First-principles data

PBEsol run on MnAl (Pm-3m), copper substitutional on aluminum, 1 in 16 finished: unit-cell edge length a = 2.913 Å, average distance from the dopant site to its 8 nearest neighbors = 2.511 Å, relative variation of the volume per atom = -0.048 %
PBE run on Y2ScInN4 (Cm) finished: unit-cell edge length a = 11.15 Å, lattice parameter b = 3.380 Å, unit-cell edge length c = 5.839 Å, crystallographic density D_x = 6.020 g/cm3, mean distance to the closest neighbouring atom = 2.321 Å, conventional unit cell angle β = 99.24 °
PBE run on Fe7Ni (Im-3m), gold substitutional on nickel, 1 in 4 finished: unit-cell edge length a = 5.748 Å, average distance from the dopant site to its 8 nearest neighbors = 2.573 Å, relative variation of the volume per atom = 2.379 %
PBEsol run on PtHgIn (P3m1) finished: unit-cell edge length a = 4.517 Å, unit-cell edge length c = 10.97 Å
r²SCAN run on WNbTe4, nanosheet finished: unit-cell edge length a = 3.625 Å, lattice parameter b = 6.273 Å, geometric thickness (center to center of the outermost atoms) = 3.776 Å
PBEsol run on Al4Zr3C6 (R-3m), phosphorus substitutional on carbon (next to 6 Zr), 4.17% P finished: unit-cell edge length a = 3.345 Å, unit-cell edge length c = 49.18 Å, average distance from the dopant site to its 6 nearest neighbors = 2.469 Å, relative variation of the volume per atom = 1.720 %
PBE run on monoclinic AlNbO4 finished: unit-cell edge length a = 12.25 Å, lattice parameter b = 3.793 Å, unit-cell edge length c = 6.537 Å, crystallographic density D_x = 4.222 g/cm3, mean distance to the closest neighbouring atom = 1.874 Å, conventional unit cell angle β = 107.8 ° [measured: a = 12.156, b = 3.735, c = 6.489 Å (X-ray powder diffraction, on the paper's own axes)]
PBEsol run on TaNb2N3 (P-6m2) finished: unit-cell edge length a = 2.931 Å, unit-cell edge length c = 8.585 Å
PBEsol run on NbCoPb (F-43m) finished: unit-cell edge length a = 5.977 Å
PBEsol run on Na4CaCS (P-6m2), arsenic substitutional on sulfur, 1 in 4 finished: unit-cell edge length a = 4.488 Å, unit-cell edge length c = 8.766 Å, average distance from the dopant site to its 8 nearest neighbors = 2.905 Å, relative variation of the volume per atom = 1.595 %
PBE+D3(BJ) run on skippenite (Bi2Se2Te), arsenic substitutional on tellurium, 1 in 7 finished: unit-cell edge length a = 4.213 Å, unit-cell edge length c = 28.90 Å, average distance from the dopant site to its 6 nearest neighbors = 3.047 Å, relative variation of the volume per atom = -1.770 %
PBEsol run on tetragonal SrTiO3 (I4/mcm) finished: unit-cell edge length a = 5.491 Å, unit-cell edge length c = 7.810 Å [measured: a = 5.51, c = 7.798 Å (tetragonal, below 105 K)]
PBEsol run on AuCuSn8 (C222) finished: unit-cell edge length a = 6.435 Å, lattice parameter b = 11.61 Å, unit-cell edge length c = 6.450 Å, crystallographic density D_x = 8.342 g/cm3, mean distance to the closest neighbouring atom = 2.773 Å, closest atom–atom distance = 2.758 Å
PBE run on BN, nanosheet finished: unit-cell edge length a = 2.511 Å, geometric thickness (center to center of the outermost atoms) = 0.000 Å
PBEsol run on TiSiC2 (P3m1) finished: unit-cell edge length a = 3.174 Å, unit-cell edge length c = 15.90 Å
PBE+D3(BJ) run on AgF2 (P21/c) finished: unit-cell edge length a = 3.745 Å, lattice parameter b = 5.177 Å, unit-cell edge length c = 5.874 Å, crystallographic density D_x = 5.261 g/cm3, mean distance to the closest neighbouring atom = 2.092 Å, conventional unit cell angle β = 126.1 ° [measured: AgF2 (orthorhombic, Pbca): density 5.942 g/cm³]
PBE run on Si2GeSn (P3m1), antimony substitutional on tin (site 2 of 2), 1 in 8 finished: unit-cell edge length a = 4.126 Å, unit-cell edge length c = 13.55 Å, average distance from the dopant site to its 4 nearest neighbors = 2.695 Å, relative variation of the volume per atom = 0.244 %
PBEsol run on Co2GaAl2 (P3m1) finished: unit-cell edge length a = 3.981 Å, unit-cell edge length c = 4.821 Å, crystallographic density D_x = 6.061 g/cm3, mean distance to the closest neighbouring atom = 2.398 Å, closest atom–atom distance = 2.393 Å
rev-vdW-DF2 run on TaWSe4 (P-6m2), As substituting for Se (next to 3 W), under +0.5% of biaxial strain in the (0001) plane, 6.25% As finished: unit-cell edge length a = 3.380 Å, unit-cell edge length c = 12.65 Å, average distance from the dopant site to its 3 nearest neighbors = 2.558 Å, relative variation of the volume per atom = -1.990 %
r²SCAN run on LaPtIn (P-62m), lead substitutional on indium, 11.1% Pb finished: unit-cell edge length a = 7.802 Å, unit-cell edge length c = 4.114 Å, average distance from the dopant site to its 12 nearest neighbors = 3.277 Å, relative variation of the volume per atom = 0.485 %
PBEsol run on TiNbAl6 (Cmmm), vanadium substitutional on niobium, 1 in 4 finished: unit-cell edge length a = 5.380 Å, lattice parameter b = 8.531 Å, unit-cell edge length c = 5.380 Å, average distance from the dopant site to its 12 nearest neighbors = 2.775 Å, relative variation of the volume per atom = -1.002 %
PBEsol run on zinc-blende CdSe, aluminum substitutional on cadmium, 1 in 16 finished: unit-cell edge length a = 6.067 Å, average distance from the dopant site to its 4 nearest neighbors = 2.447 Å, relative variation of the volume per atom = -0.286 %
PBEsol run on In2GaAlO6 (R3) finished: unit-cell edge length a = 5.177 Å, unit-cell edge length c = 14.05 Å
r²SCAN run on Ge2Si3 (Imm2) finished: unit-cell edge length a = 3.905 Å, lattice parameter b = 3.907 Å, unit-cell edge length c = 27.62 Å